Calculated properties

formula	symmetry	system	theory	remark	calculated E_gap [eV]	experiment
AlMo	C2/m	-	vdW-DF	-	0.00	-
Hf4ZrSe8Te2	P3m1	at 4 GPa	OFR2	-	0.00	-
monoclinic CdSbO2F	P21/m, no. 11	+2% uniaxial deformation along [010], cell otherwise fixed	HSE06+D3	-	3.10	-
tetragonal Al2Ni4IrRuC	P4/mmm, no. 123	+3.6% uniaxial deformation along [110], cell otherwise fixed	r2SCAN meta-GGA	-	0.00	-
BaAg2SiS3Se	Cmc21	-	HISS	-	2.33	-
trigonal Fe2PbCl6	P-31m, no. 162	fixed PbMn2Cl6 cell	PBEsol+SOC	-	0.00	-
Rh	-	under uniaxial strain of -1% in the [110] direction	r2SCAN meta-GGA	-	0.00	unstrained Rh (Fm-3m): band gap 0 eV (a metal, no gap)
InGa7Se5S3	P3m1	at 4.5 GPa	HSE06+D3	-	1.57	-
Ca2LaNbO6	C2/m	-	r2SCANh	-	4.35	-
monoclinic GaMg	C2/m, no. 12	under uniaxial strain of +1.6% in the [001] direction	DFT-LDA	-	0.00	-
rhombohedral CuNiSrSi	R3m, no. 160	-	HSE06 hybrid DFT	-	0.00	-
triclinic C10H5FN2	P-1, no. 2	at 1.5 GPa	DD-RSH-CAM	-	4.12	-
hexagonal ZrS2	P63mc, no. 186	-	HSE12s	-	1.77	ZrS2 (phase not stated): band gap 1.68 eV (indirect)
monoclinic SnSc4AsTe2	P2/m, no. 10	fixed Sc4GeAsTe2 cell	HSE06 hybrid DFT	-	0.00	-
orthorhombic InRuMg	Amm2, no. 38	ε_biax = -3.6% in the (001) plane	LDA+SOC	-	0.00	-
rhombohedral HfZnO3	R-3, no. 148	-	DD-RSH-CAM	-	7.00	-
trigonal HfTa2SiC4	P3m1, no. 156	-	r2SCAN meta-GGA	-	0.00	-
hexagonal GaZnU	P63/mmc, no. 194	-	HSE06 hybrid DFT	-	0.00	-
trigonal Bi3Ga3Au4	P3m1, no. 156	fixed Au4Ga3Sb3 cell	HSE06 hybrid DFT	-	0.00	-
tetragonal GaAg2AsSe4	I-4, no. 82	-	PBE0-1/3	-	2.50	-
C6N4	P21/c	at 6 GPa	r2SCAN+D3(BJ)	-	1.68	-
cubic InTe	Fm-3m, no. 225	under uniaxial strain of +2% in the [110] direction	rMGGAC	-	0.00	unstrained InTe (I4/mcm): band gap 0.22 eV (polycrystal, optical absorption)
Zr2Ni2GeSb	I-42d	-	SOGGA11	-	0.00	-
Mg3WN4	C2/m	+1% biaxial strain in the (001) plane, other dimensions held	HSE06 hybrid DFT	-	3.14	-
ZnGa2Se4	Fd-3m	-4.5% uniaxial strain along [110], other dimensions held	DFT-LDA	-	0.24	unstrained ZnGa2Se4 (phase not stated): band gap 2.2 eV (298 K, approximate value)
orthorhombic ordered CsCaAs0.25P0.25Sb0.5	Aem2, no. 39	-	HSE06 hybrid DFT	-	2.22	-
FeRh6Pd	Pmm2	-	HSE06 hybrid DFT	not the ground state	0.00	-
Cs2Ca2PAs	Pmma	-	HSE06 hybrid DFT	-	2.26	-
rhombohedral Ge7Si4C3	R3m, no. 160	ε_biax = +0.8% in the (0001) plane	DFT (PBEsol)	-	0.00	-
h-Al2Ti	-	at 1.5 GPa	HSE06 hybrid DFT	-	0.00	-
AlB2-type MoB2	-	under uniaxial strain of -0.5% in the [1-100] direction	HSE06 hybrid DFT	-	0.00	unstrained MoB2 (hexagonal, P6/mmm): band gap 0 eV (metallic, no gap)
Hf2VS2Se4	P3m1	-	r2SCAN+rVV10	-	0.00	-